First-principles data

Within PBEsol, the (010) surface of SnSiO4 (Cmmm) (12.9 Å film) is found to have an ionization energy of 7.31 eV. Within r2SCAN, the (110) beta-SiC surface (9.3 Å film, hydrogen-capped) is found to have an ionization energy of 5.31 eV. When the (110) surface of GaP (F-43m) is measured, the ionisation energy is 6.01 eV ((110) face). the (110) 3C-GaP surface (9.6 Å film) was studied in PBE+D3, where its ionization energy equals 5.36 eV. As measured, Nb2O5 (phase not stated) has an ionisation energy of 7.79 eV. A sheet of Nb2O5 (P21/m) (2 layers) was studied in PBE+D3(BJ), where its ionization energy equals 9.26 eV. the (110) CsCl-type RbBr surface (Pm-3m, #221) (11.5 Å film) was studied in PBEsol, where its ionization energy equals 5.16 eV. Within PBEsol+D3(BJ), a sheet of skippenite (Bi2Se2Te) (R-3m) (3 layers) is found to have an ionization energy of 5.28 eV. Within WC, the (010) surface of ZrTiO4 (P21/m) (5.4 Å film) is found to have an ionization energy of 7.17 eV. the (11-20) InGaNAs surface (R3m, #160) (3.7 Å film) was studied in r2SCAN+D3(BJ), where its ionization energy equals 5.44 eV. As measured, MoTe2 (P63/mmc) has an ionisation energy of 4.9 eV ((0001) face, photoemission). An isolated sheet of 3R-MoTe2 (1 layer) was studied in rev-vdW-DF2, where its ionization energy equals 5.07 eV. the (001) BiAsO4 surface (I4_1/a, #88) (11.6 Å film) was studied in BLYP, where its ionization energy equals 7.11 eV. The (001) surface of HfSnO4 (P21/c) (10.7 Å film) was studied in r2SCAN+rVV10, where its ionization energy equals 6.99 eV. Within PW91, the (11-20) surface of GaAlP2 (P3m1) (9.7 Å film) is found to have an ionization energy of 5.59 eV. the (010) orthorhombic Ag2SO4 surface (14.2 Å film) was studied in SCAN, where its ionization energy equals 6.39 eV. Within LDA, the (11-20) surface of Ga2AlP3 (P3m1) (3.8 Å film) is found to have an ionization energy of 5.87 eV. Within vdW-DF-cx, an isolated sheet of PbSnO2 (Pmma, #51) (1 layer) is found to have an ionization energy of 4.42 eV. Within LDA, a sheet of Bi3SbSeTe5 (Cm) (2 layers) (remark: doubtful) is found to have an ionization energy of 5.46 eV. An isolated sheet of ordered GeSe0.5Te0.5 (P2_1/m, #11) (1 layer) was studied in vdW-DF-cx, where its ionization energy equals 4.34 eV. the (11-20) Pb3Sn2S4Se surface (R3m, #160) (6.4 Å film) was studied in WC, where its ionization energy equals 4.36 eV. the (100) ordered Sn0.5Ge0.5O2 surface (Cmmm, #65) (6.5 Å film) was studied in PBEsol, where its ionization energy equals 8.18 eV. Within PBEsol, the (010) Ge3Si2C surface (Cm, #8) (7.2 Å film) is found to have an ionization energy of 4.81 eV. Within PBE+D3(BJ), an isolated sheet of InTe (R3m, #160) (2 layers) is found to have an ionization energy of 5.04 eV. the (100) HfO2 surface (P4_2/nmc, #137) (3.6 Å film) was studied in LDA, where its ionization energy equals 6.43 eV. Within PBE, the (010) surface of AlBN2 (Cm) (6.7 Å film) is found to have an ionization energy of 4.97 eV. Within PBEsol, the (010) surface of Ge5STe4 (Cm) (8.2 Å film) is found to have an ionization energy of 4.69 eV. the (11-20) BiSb surface (R3m, #160) (8.9 Å film) was studied in HSE06, where its ionization energy equals 4.54 eV. Within optB86b-vdW, an isolated sheet of WSSe (Pm, #6) (2 layers) (remark: doubtful) is found to have an ionization energy of 5.17 eV. Within PBEsol, the (11-20) ordered InP0.5As0.5 surface (P3m1, #156) (4.2 Å film) is found to have an ionization energy of 5.45 eV. Measurements on SnS2 (P-3m1) find an ionisation energy of 6.44 eV (single crystal, 300 K, slight surface contamination, possible band bending, XPS). Within HSE06@PBE, an isolated sheet of 4H-SnS2 (P6_3mc, #186) (1 layer) is found to have an ionization energy of 7.31 eV. In experiments on SiO2 (amorphous), the ionisation energy is 9.4 eV. Within PBE, the (110) rutile-type SiO2 surface (11.8 Å film) is found to have an ionization energy of 7.90 eV. the (110) rock-salt LiCl surface (12.6 Å film) was studied in HSE06@PBE, where its ionization energy equals 7.65 eV. the (11-20) ordered In0.5Al0.5As0.5P0.5 surface (P3m1, #156) (6.2 Å film) was studied in PBEsol, where its ionization energy equals 5.43 eV. The (0001) surface of alpha-Ga2O3 (R-3c) (6.7 Å film) was studied in HSE06@PBE, where its ionization energy equals 8.48 eV.